Simulation summary

We ran r2SCAN on trigonal samarium oxysulfide (P-3m1, trigonal) and found that its volume is 17.8 Å³ per atom. As measured, Sm2O2S (P-3m1) has a volume of 17.56 Å³/atom (diffraction).

We ran r2SCAN+rVV10 on CuS2O6F2 (P-1) and found that its volume is 12.7 Å³ per atom.

We ran r2SCAN+U on cubic Ba2CrSbO6 (Fm-3m, cubic) and found that its volume is 13.1 Å³ per atom.

We ran r2SCAN+U on triclinic MnSnF4 (P-1, triclinic) and found that its volume is 14.6 Å³ per atom.

When SrBi2Al2O7 (R32) is calculated with r2SCAN, the volume is 16.6 Å³ per atom.

When rhombohedral PbZnF6 (R-3, rhombohedral) is calculated with r2SCAN, the volume is 13.8 Å³ per atom. In experiments on it, the volume is 13.86 Å³/atom (diffraction).

We ran r2SCAN on monoclinic Cu2MgSiTeSe3 (Cm, monoclinic) and found that its volume is 23.3 Å³ per atom.

When Ba2La4CuPtO10 (Cmmm) is calculated with r2SCAN, the volume is 15.5 Å³ per atom.

When orthorhombic Ca5Te4S (Immm, orthorhombic) is calculated with r2SCAN+rVV10, the volume is 30.1 Å³ per atom.

We ran r2SCAN+U on tetragonal MnTaNbO6 (P4_2nm, tetragonal) and found that its volume is 11.8 Å³ per atom.

When BaLa2Fe2O7 (I4/mmm) is calculated with r2SCAN+U, the volume is 13.4 Å³ per atom.

When orthorhombic MgCd3O4 (Cmmm, orthorhombic) is calculated with r2SCAN, the volume is 12.2 Å³ per atom.

We ran r2SCAN on hexagonal scandium(III) selenite (P6_3/m, hexagonal) and found that its volume is 15.9 Å³ per atom. As measured, Sc2(SeO3)3 (P63/m) has a volume of 15.68 Å³/atom (diffraction).

We ran r2SCAN on rhombohedral Ca3Pd2 (R-3, rhombohedral) and found that its volume is 25.9 Å³ per atom.

We ran r2SCAN on monoclinic CaAs2 (P2_1/m, monoclinic) and found that its volume is 23.1 Å³ per atom.

When triclinic PdP3O9 (P-1, triclinic) is calculated with r2SCAN, the volume is 14.0 Å³ per atom.